Computed values

[DFT (r2SCAN)] In3GaSe3S, sheet: VBM depth below vacuum = 6.28 eV
[DD-r2SCANH] calcium hexafluorosilicate (R-3, #148): calculated largest E_g near the Fermi energy = 14.53 eV, calculated E_gap (HOMO-LUMO) = 14.53 eV
[optPBE-vdW] L12 TiIr3 (Pm-3m): V/N = 14.7 Å³/atom; vs experiment: volume = 14.21 Å³/atom (diffraction)
[hybrid DFT (HSE06)] AlAgRuMo5 (Pmm2, #25), point defect v_Ag^×, 32-atom cell, from the pure elements (remark: doubtful: it includes the strain energy of another functional's geometry): defect formation energy = 1.42 eV
[DFT (r2SCAN)] SnGe2Te6 (C2/c): lattice parameter a = 13.44 Å, b lattice parameter = 12.78 Å, c-axis length = 7.349 Å, calculated density = 5.572 g/cm3, mean nearest-neighbour (NN) spacing = 2.663 Å, β (conventional cell) = 103.4 degrees
[DFT (r2SCAN)] Au3RbSi (R3m, #160), (11-20) facet, 6.8 Å film: VBM depth below vacuum = 3.68 eV
[DFT-PBEsol] ZnAg8Au2 (C2/m, #12), (001) facet, 12.3 Å film: E_vac − E_F = 4.45 eV
[DFT-PBEsol] SnIn2AgSr (I4mm, #107), (100) facet, 9.2 Å film: E_vac − E_F = 3.79 eV
[hybrid DFT (HSE06)] Al2Ta3C (P4132, #213), point defect P_C, 1 in 4 (remark: doubtful: it includes the strain energy of another functional's geometry): ΔE_sub = 0.80 eV
[DFT (r2SCAN)] AlPdIrZr (F-43m, #216): calculated bandgap energy = 0.00 eV
[r2SCAN+D3(BJ)] TeSe2 (C2/m, #12), two-dimensional crystal, 3 layers: VBM depth below vacuum = 4.99 eV
[r2SCAN+SOC] RuW2Ta3 (P4/mmm, #123), (110) facet, 6.8 Å film: calculated bandgap energy = 0.00 eV